monoclinic Ca5VO6 (C2/m, monoclinic)
functional: PBEsol
remark: not the ground state; without LO-TO splitting
maximum zone-center phonon frequency (no LO-TO splitting): 477 cm⁻¹

cubic MoSnO4 (P2_13, cubic), +1.5% (001) biaxial strain
functional: PBEsol
remark: without LO-TO splitting
maximum zone-center phonon frequency (no LO-TO splitting): 916 cm⁻¹
measured: MoSnO4 (P213): highest zone-centre phonon 911 cm⁻¹ (nanostructure, Raman)

hexagonal La3CuAl3Si2 (P-62m, hexagonal)
functional: HSE06
remark: without LO-TO splitting
maximum zone-center phonon frequency (no LO-TO splitting): 291 cm⁻¹

tetragonal Mn2CoZn (P4mm, tetragonal), at a pressure of 2.5 GPa
functional: r²SCAN
remark: without LO-TO splitting
maximum zone-center phonon frequency (no LO-TO splitting): 263 cm⁻¹

L12 Fe3Ga, +2% biaxial strain in (001), no Poisson relaxation
functional: r²SCAN
remark: without LO-TO splitting
maximum zone-center phonon frequency (no LO-TO splitting): 289 cm⁻¹

orthorhombic Fr2CuAgTiSe4 (C222, orthorhombic)
functional: HISS+SOC
remark: without LO-TO splitting
maximum zone-center phonon frequency (no LO-TO splitting): 346 cm⁻¹

rhombohedral YInSe2 (R3m, rhombohedral)
functional: PBEsol
remark: without LO-TO splitting
maximum zone-center phonon frequency (no LO-TO splitting): 197 cm⁻¹

SrZn2F6 (P-31m), -1% uniaxial strain along [1-100]
functional: r²SCAN
remark: without LO-TO splitting
maximum zone-center phonon frequency (no LO-TO splitting): 451 cm⁻¹

cubic AgCdIrH6 (F-43m, cubic), using the NaCdIrH6 cell parameters
functional: r²SCAN
remark: without LO-TO splitting
maximum zone-center phonon frequency (no LO-TO splitting): 2123 cm⁻¹

tetragonal Ta3Cu2 (I4/mmm, tetragonal)
functional: PBEsol
remark: without LO-TO splitting
maximum zone-center phonon frequency (no LO-TO splitting): 204 cm⁻¹

tetragonal Sc3RhNi2 (P4/mmm, tetragonal)
functional: PBEsol
remark: without LO-TO splitting
maximum zone-center phonon frequency (no LO-TO splitting): 288 cm⁻¹

orthorhombic Fr2CuAgTiS4 (C222, orthorhombic)
functional: r²SCAN
remark: without LO-TO splitting
maximum zone-center phonon frequency (no LO-TO splitting): 419 cm⁻¹

monoclinic RbK2TlI4 (P2/m, monoclinic)
functional: PBEsol
remark: without LO-TO splitting
maximum zone-center phonon frequency (no LO-TO splitting): 116 cm⁻¹

trigonal Ti3NbGa2N2 (P3m1, trigonal)
functional: r²SCAN
remark: without LO-TO splitting
maximum zone-center phonon frequency (no LO-TO splitting): 591 cm⁻¹

tetragonal Mn2CdZnO4 (I-42m, tetragonal)
functional: r²SCAN
remark: not the ground state; without LO-TO splitting
maximum zone-center phonon frequency (no LO-TO splitting): 510 cm⁻¹

trigonal disilver selenide (Ag2Se) (P-3m1, trigonal)
functional: vdW-DF-cx
remark: doubtful: it relaxed to a cell whose proportions differ from the given one's by over 8%; without LO-TO splitting
maximum zone-center phonon frequency (no LO-TO splitting): 125 cm⁻¹